First-principles data

According to r²SCAN+D4, TeZr2 (space group P4/nmm, #129) has an enthalpy of formation of -0.68 eV/atom.

At the PBE level, H6Na2Pt (space group Fm-3m, #225) shows an atomic volume of 11.1 Å³ per atom.

According to r2SCAN, BaGd2O5Pd (space group P4/mbm, #127) has a mass density of 8.25 g/cm³, an E_hull (compound itself excluded from the hull) of -24 meV/atom and an atomisation energy per atom of 6.05 eV/atom.

At the the Hubbard-I limit (on PBEsol, with multiplets scaled to measurement) level, ytterbium oxychloride (YbOCl) (space group R-3m, #166) shows a CT energy (filled bands → 4f) of 3.9 eV and a mean lanthanide oxidation state in the Hubbard-I limit of 3.

At the PBEsol level, barium tetrafluorobromate (BaBr2F8) (space group I422, #97) shows an atomic volume of 19.1 Å³ per atom.

When O6SbScSr2 (tetragonal) is measured, the density is 5.49 g/cm³. At the r²SCAN+rVV10 level, double perovskite O6SbScSr2 (space group P21/c, #14) shows a mass density of 5.63 g/cm³, an E_hull (compound itself excluded from the hull) of -101 meV/atom and an atomisation energy per atom of 5.84 eV/atom.

According to r2SCAN, MgNiGeO4 (space group Imma) has an enthalpy of formation of -1.98 eV/atom.

According to r²SCAN+U, sodium nickel fluoride (NaNiF3) (space group R3c, #161) has an enthalpy of formation of -2.60 eV/atom.

At the r2SCAN level, GdNi3Sn2 (space group P6/mmm, #191) shows a net magnetic moment μ of 1.26 Bohr magnetons per atom.

At the r2SCAN level, As2Cu2GdK (space group P-3m1, #164) shows a mass density of 5.96 g/cm³, an E_hull (compound itself excluded from the hull) of -14 meV/atom, an atomisation energy per atom of 3.86 eV/atom and a N(EF) of 0.12 per eV per atom.

According to PBE, lithium beryllium silicate (Li2BeSiO4) (space group Pc, #7) has an enthalpy of formation of -2.62 eV/atom.

At the PBE level, CuMgTe2 (space group I-42d, #122) shows a net magnetic moment μ of 0.00 Bohr magnetons per atom.